DFT results

Mg6Te5Se (C2/m), -2.4% uniaxial strain along [010] by HSE06 => maximum distance from Mg to its first-shell neighbors 3.056 Å, avg. transverse strain εT 0.559 %
ReCoS4 (Cmmm) by PBEsol+SOC => average DOS within approximately ±0.2 eV of the Fermi level 0.898 states/eV per atom
Hf2Ga2O7 (C2/m) by PBEsol => hole effective mass (harmonic mean over directions) 1.725 m0
USbTe (P4/nmm) by PBEsol => E_f -0.46 eV atom⁻¹
V2Se3 (R-3c) by r²SCAN+SOC => average DOS within approximately ±0.2 eV of the Fermi level 0.829 states/eV per atom
Cu5PtCo (Cm), (001)-plane biaxial strain: +2% by PBEsol => average DOS within approximately ±0.2 eV of the Fermi level 0.723 states/eV per atom, electron spin polarization in an energy window around EF -55.40 %, largest local magnetic moment (spin contribution) 1.627 μ_B, strain energy Es 8.440 meV per atom, average in-plane normal stress (+ tensile, − compressive) 5.633 GPa
Mn3MgSSe3 (P3m1) by PBEsol+DMFT => long-time d-shell moment in the paramagnet (maximum over sites) 4.799 μ_B, max. d-shell μ_inst 4.820 μ_B
MnCO3 (P2/c), parallel magnetic moments by LDA => net magnetization 1.00 μB/atom
GaNiPtTi (F-43m) by PBEsol => mean atomic volume 13.7 Å³ per atom
ordered Hg0.25Mg0.75S (R3m) by PET-OMat-S (machine-learned potential) (remark: without LO-TO splitting) => maximum zone-center phonon frequency (no LO-TO splitting) 378 cm^-1
GaCoMo4S8 (F-43m) by MACE-MPA-0 (machine-learned potential) => E_f -0.67 eV atom⁻¹
MnSn2Te4 (C2/m), moments aligned ↑↑↓ by optB86b-vdW => net magnetization 0.17 μB/atom
La2PdGa3 (Fmmm) by PET-OMat-S (machine-learned potential) (remark: without LO-TO splitting) => maximum zone-center phonon frequency (no LO-TO splitting) 217 cm^-1
Li2O (Pnma), under 8 GPa pressure by CHGNet 0.3.0 (machine-learned potential) => mean atomic volume 7.3 Å³ per atom; vs observed: Li2O (Fm-3m) at ambient pressure: volume = 8.23 Å³/atom (diffraction)
ZnCu2PdY4 (R-3m) by BEEF-vdW => calculated band gap 0.00 eV
chalcopyrite InAgTe2, under 4 GPa pressure by HSE06 => calculated min. direct gap 1.184 eV; vs observed: InAgTe2 (I-42d) at ambient pressure: smallest direct gap = 1.12 eV (300 K, absorption)
Sn4Mn4YLa2 (Immm), under 4 GPa pressure by HISS (remark: not the ground state) => calculated band gap 0.00 eV
ordered CaYO2I0.5Br0.5 (P4mm) by HSE06 => mean atomic volume 20.8 Å³ per atom
ZnZr2C (P6_3/mmc) by MS-PBEl (remark: doubtful: it includes the strain energy of another functional's geometry) => E_f -0.56 eV atom⁻¹
Cd2Y4Au4ZnAgIn6 (Imm2) by PBEsol => E_f -0.50 eV atom⁻¹
BiZn3Rh4 (I4/mmm) by PET-MAD-S 1.6 (machine-learned potential) => GH 62.24 GPa, Young's modulus (Voigt–Reuss–Hill average) 165.4 GPa, elastic stiffness c11 249.7 GPa, elastic stiffness c12 106.6 GPa, elastic stiffness c13 123.0 GPa, elastic stiffness c33 241.2 GPa
Bi2FeO6 (Pnnm), under 5 GPa pressure by HSE06 => largest local magnetic moment (spin contribution) 2.043 μ_B
ordered ZnSe0.125Te0.875 (Pmm2) by Stillinger-Weber (force field) (remark: without LO-TO splitting) => maximum zone-center phonon frequency (no LO-TO splitting) 301 cm^-1
ZrScP2 (R-3m) by PBEsol => average DOS within approximately ±0.2 eV of the Fermi level 0.382 states/eV per atom, mean Fermi speed 6.208 10⁵ m/s